Calculated properties

When Bi(Te) in a sheet of MoSeTe (substitution level 1/12) is calculated with LDA (remark: doubtful), the net spin moment of the cell is 0.000 μB and the largest spin moment on one atom is 0.000 μB.
We ran r2SCAN on I(Se) in Hg₂Zn₂S₃Se in Cm (substitution level 1/4) and found that its lattice constant a is 15.17 Å, its lattice constant b is 4.050 Å, its lattice constant c is 7.094 Å, its mean distance from the doped site to its 4 nearest neighbours is 2.894 Å and its change in volume per atom is 3.190 %.
We ran EAM (force field) on Zr₄CoNi in Cmme and found that its bulk modulus is 126 GPa.
When YSc₄InN₆ in Pm is calculated with LDA, the theoretical widest gap near the Fermi level is 0.430 eV and the theoretical gap between filled and empty levels is 0.430 eV.
When ScNi₂AsO₆ in R3 is calculated with revTPSS, the largest spin moment on one atom is 1.514 μB.
We ran HSE06 on KGdTe₂ in R3̄m and found that its net moment is 1.75 μB per atom.
When YScSe₂ in Cm is calculated with PBEsol, the elastic Debye temperature is 356.8 K.
When the (101) surface of Ti2MoGa2 in P4/mbm (12.1 Å film) is calculated with HSE12s (remark: doubtful: it includes the strain energy of another functional's geometry), the surface energy is 2.18 J/m².
We ran HSE06 on Pd(Cu) in BaCuSi in P6̄m2 (substitution level 1/12) and found that its density of states within about 0.4 eV of the Fermi level is 0.586 states/eV per atom.
We ran r2SCAN on In substituting for Ta in β-TaNO in P21/c (1 in 8) and found that its theoretical widest gap near the Fermi level is 1.439 eV and its theoretical gap between filled and empty levels is 0.000 eV. In experiments on undoped TaNO (P21/c), the band gap is 2.4 eV (powder, diffuse reflectance).
When Cl(Br) (next to 1 Ca and 2 Pb) in a sheet of Ca₂PbBr₆ (substitution level 1/18) is calculated with PBEsol, the electron affinity is 3.43 eV.
When Cd substituting for Lu in fergusonite LuNbO4 in C2/c (1 in 4) is calculated with r2SCAN+rVV10, the net spin moment of the cell is 0.983 μB and the largest spin moment on one atom is 0.080 μB.
We ran r2SCAN on BaFeRhP2 in I-4m2 and found that its density of states within about 0.2 eV of the Fermi level is 0.364 states/eV per atom.
We ran revTPSS on BiSbIn₆S₁₂ in Pm (remark: doubtful: it includes the strain energy of another functional's geometry) and found that its energy of formation is -0.51 eV per atom.
When a 2D sheet of ZrSSe in P2/m (4-layer slab) is calculated with r2SCAN+rVV10, the ionization potential is 6.21 eV.
We ran PBEsol on Zr substituting for Pu (next to 6 B, 2 Pu and 12 Rh) in Pu2Ir3Rh3B4 in P6/mmm (1 in 4) and found that its density of states within about 0.4 eV of the Fermi level is 1.021 states/eV per atom, its spin polarisation near the Fermi level is 63.27 % and its net spin moment of the cell is 14.98 μB.
When Se(S) in Y₂TeS in P6₃/mmc (substitution level 1/8) is calculated with r2SCAN+SOC, the density of states within about 0.4 eV of the Fermi level is 0.326 states/eV per atom.
We ran vdW-DF3-opt1 on the (010) surface of YSbS3 in P21/m (8.1 Å film) and found that its ionization potential is 5.67 eV.
We ran HSE06 on the W₅Ag₂ (110) surface in C2/m (slab thickness = 13.1 Å) and found that its theoretical band gap is 0.00 eV.
When the Zr₃PtCu₂Al₃ (101̄0) surface in P6̄2m (slab thickness = 11.4 Å) is calculated with r2SCAN, the density of states within about 0.2 eV of the Fermi level is 0.601 states/eV per atom.
We ran PBEsol on Pt₂NiAl₃ in P4/mmm and found that its density of states within about 0.4 eV of the Fermi level is 0.370 states/eV per atom, its shear modulus (Hill average) is 42.64 GPa, its Young's modulus (Hill average) is 119.0 GPa, its elastic constant C11 is 201.3 GPa, its elastic constant C12 is 179.0 GPa and its elastic constant C13 is 187.7 GPa.
We ran r2SCAN+SOC on the (110) surface of MgZrPdCu in F-43m (9.1 Å film) (remark: doubtful: it includes the strain energy of another functional's geometry) and found that its surface energy is 1.48 J/m².
When ScCoRhSn in Pmmm is calculated with r2SCAN+rVV10, the density of states within about 0.4 eV of the Fermi level is 0.306 states/eV per atom, the spin polarisation near the Fermi level is 26.99 %, the largest spin moment on one atom is 1.309 μB and the energy of mixing from ScCo2Sn and ScRh2Sn in the P4/mmm structure is -2.243 meV/atom.
We ran HSE06 on neutral V(Ga) in SrZn₃Ga in I4mm (25-atom cell, chemical potentials of the pure elements) (remark: doubtful: it includes the strain energy of another functional's geometry) and found that its defect formation energy is 1.20 eV.
We ran HSE06 on ZnInAl₁₀ in C2/m and found that its density of states within about 0.4 eV of the Fermi level is 0.301 states/eV per atom.
When Pb(W) in WAl₅ in P6₃22 (substitution level 1/8) is calculated with r2SCAN, the lattice constant a is 4.900 Å, the lattice constant c is 8.974 Å, the mean distance from the doped site to its 12 nearest neighbours is 2.945 Å and the change in volume per atom is 2.927 %.
When the V₄CrMn (110) surface in P4/mmm (slab thickness = 6.1 Å) is calculated with r2SCAN+rVV10, the surface energy is 3.49 J/m².
When the Li₃UO₄ (100) surface in I4/mmm (slab thickness = 6.7 Å) is calculated with PBEsol, the mean distance to the nearest neighbour is 2.043 Å, the distance between the film's outermost nuclei is 4.455 Å and the shortest distance between two atoms is 1.970 Å.
We ran PBEsol on neutral Bi(Pd) in PtPd₃Bi₈ in R3̄ (24-atom cell, chemical potentials of the pure elements) and found that its defect formation energy is 1.66 eV.
We ran HISS on the Ag₂GaBS₄ (100) surface in I4̄ (slab thickness = 8.2 Å) and found that its theoretical smallest direct gap is 3.155 eV.
We ran PBEsol on copper diphosphide in P2₁/c and found that its energy of formation is -0.16 eV per atom. Experimentally, it has a formation enthalpy of -121 kJ/mol (298.15 K).
We ran HSE06 on a neutral H interstitial in Sc2Pt9Zn in P4/mmm (24-atom cell) and found that its density of states within about 0.4 eV of the Fermi level is 0.495 states/eV per atom.